Computed values

hybrid DFT (HSE06) predicts that rhombohedral Sc3InS6 in R3 has a calculated smallest direct gap of 2.85 eV, a calculated band gap with SOC of 2.39 eV, a density of 3.43 g/cm3 and a ΔE vs. competing phases of 49 meV per atom.
r2SCAN+U gives CuMg(SO4)2 in P21/c a calculated smallest direct gap of 2.34 eV.
DFT (r2SCAN) predicts that defect chalcopyrite HgIn2Te4 in I-4 has a calculated smallest direct gap of 0.97 eV. Measurements on HgIn2Te4 (I-4) find a band gap of 0.86 eV.
r2SCAN+rVV10 gives tetragonal MgZnSn2As4 in I-4 a calculated smallest direct gap of 0.63 eV.
hybrid DFT (HSE06) predicts that tetragonal MgGa2Te4 in I-4 has a calculated smallest direct gap of 2.37 eV, a calculated band gap with SOC of 1.97 eV, a density of 4.89 g/cm3 and a ΔE vs. competing phases of -10 meV per atom.
hybrid DFT (HSE06) predicts that Ba2AmZrO6 in P4/mmm has a calculated smallest direct gap of 2.62 eV.
hybrid DFT (HSE06) gives rhombohedral Ba5OS4 in R-3m a calculated smallest direct gap of 3.21 eV, a density of 4.57 g/cm3 and a ΔE vs. competing phases of 58 meV per atom.
hybrid DFT (HSE06) predicts that tetragonal CoNbO4 in I41md has a calculated smallest direct gap of 3.47 eV.
hybrid DFT (HSE06) gives triclinic La2Si3O9 in P-1 a calculated smallest direct gap of 6.26 eV.
hybrid DFT (HSE06) gives rhombohedral Rb3CuTe2 in R-3c a calculated smallest direct gap of 2.85 eV.
hybrid DFT (HSE06) gives rhombohedral Ba2CuO2Cl in R-3m a calculated smallest direct gap of 3.95 eV, a calculated band gap with SOC of 3.93 eV, a density of 4.47 g/cm3 and a ΔE vs. competing phases of -71 meV per atom.
hybrid DFT (HSE06) predicts that AlThSbO6 in P312 has a calculated smallest direct gap of 6.02 eV, a density of 7.05 g/cm3 and a ΔE vs. competing phases of 12 meV per atom.
hybrid DFT (HSE06) gives beta-Sr2SiO4 in P21/c a calculated smallest direct gap of 6.34 eV, a density of 4.51 g/cm3 and a ΔE vs. competing phases of -51 meV per atom. When Sr2SiO4 (phase not stated) is measured, the density is 4.5 g/cm³.
hybrid DFT (HSE06) gives Ca3Ga2O6 in P21 a calculated smallest direct gap of 4.76 eV, a density of 3.50 g/cm3 and a ΔE vs. competing phases of 90 meV per atom.
hybrid DFT (HSE06) predicts that hexagonal TmAl3C3 in P63/mmc (remark: 4f levels left out) has a calculated smallest direct gap of 1.93 eV.
hybrid DFT (HSE06) predicts that wolframite-type MnMoO4 has a calculated smallest direct gap of 2.94 eV, a calculated band gap with SOC of 2.81 eV, a density of 5.19 g/cm3 and a ΔE vs. competing phases of 28 meV per atom. In the lab, MnMoO4 (α, C2/m) shows a density of 4.02 g/cm³.